Simulation summary

* AgAlS2 (silver aluminium sulfide) in P3m1: HSE06 hybrid DFT computed direct gap Eg,dir 2.958 eV; vs expt.: AgAlS2 (I-42d): band gap = 3.19 eV (the energy of the direct band-edge exciton, at 300 K, by thermoreflectance spectroscopy, on a single crystal)
* Ge1 Si5 in P3m1: HSE06 hybrid DFT computed direct gap Eg,dir 2.108 eV
* Al1 C1 O1 Sc1 in P6_3mc, -0.8% uniaxial strain along [1-100]: DD-RSH-CAM computed direct gap Eg,dir 3.709 eV
* Na2 Ra1 S4 Si1 in I-42m: HSE06 hybrid DFT computed direct gap Eg,dir 4.087 eV
* Cs1 H2 I4 Rb1 in I422: HSE06 hybrid DFT computed direct gap Eg,dir 4.733 eV
* Br4 In1 K1 Tl2 in P2/m, -2.4% biaxial strain in the (100) plane: HSE06 hybrid DFT computed direct gap Eg,dir 2.362 eV
* Cd3 S3 Te1 Zn1 in Pm: PBEsol+SOC computed direct gap Eg,dir 0.539 eV
* Au4 K1 P2 Rb1 in I-4: GW (G0W0@r2SCAN) computed direct gap Eg,dir 0.954 eV
* C2 Si1 Ti1 in R3m, +2% biaxial strain in the (0001) plane: HSE06 hybrid DFT computed direct gap Eg,dir 1.935 eV, E_strain 12.05 meV per atom, mean in-plane stress (negative in compression) 8.052 GPa
* As1 Ca2 Mg1 P1 in Cmc2_1, +2.4% biaxial strain in the (010) plane: DD-PBE0 computed direct gap Eg,dir 2.223 eV
* As2 Ba1 Be2 in I4/mmm: r2SCANh computed direct gap Eg,dir 0.982 eV
* Hg2 Mg2 S1 Se3 in P3m1: PBE0 computed direct gap Eg,dir 1.687 eV